With PBE, we obtain for neodymium aluminate perovskite in R-3c, No. 167 a cell volume per atom of 10.8 Å^3/atom. In the lab, it shows a volume of 10.69 Å³/atom (diffraction).
Calculations on dimolybdenum carbide in Pbcn, No. 60 (+0.5% biaxial strain in the (001) plane) with LDA yield a unit cell dimension a of 4.712 angstrom, a lattice parameter b of 5.997 angstrom, a lattice parameter c of 5.128 angstrom, a density ρ of 9.345 g/cm³, a mean nearest-neighbour distance of 2.074 angstrom and a shortest C nearest-neighbour distance of 2.074 angstrom. In experiments on Mo2C (Pbcn), a = 4.737, b = 6.032, c = 5.202 Å (powder XRD, on the paper's own axes). In experiments on unstrained Mo2C (β, orthorhombic, Pbcn), the density is 9.18 g/cm³.
With MACE-MPA-0 (machine-learned potential), we obtain for Co4HfZrSi4 in C2/m (+1% uniaxial strain along [100]) a cell volume per atom of 13.6 Å^3/atom.
Calculations on V2WCrN2 in P4mm with PBE yield a cell volume per atom of 10.5 Å^3/atom.
Calculations on ZnIn2GeO6 in P-6m2, No. 187 with MACE-MPA-0 (machine-learned potential) yield a modulus of rigidity (Hill average) of 40.00 GPa, an E_VRH of 107.4 GPa, an elastic constant C11 of 213.4 GPa, an elastic constant C12 of 140.7 GPa, an elastic constant C13 of 92.52 GPa and an elastic constant C33 of 97.14 GPa.
Calculations on TiMoN2 in P-3m1, No. 164 (on the lattice of WMoN2) with r²SCAN yield a calculated E_gap of 0.00 eV.
With PBEsol, we obtain for CsTlBr2 in P-3m1, No. 164 a cell volume per atom of 40.5 Å^3/atom.
Calculations on titanium nitride fluoride in F-43m, No. 216 with PBEsol yield an ε(0) of 129.6.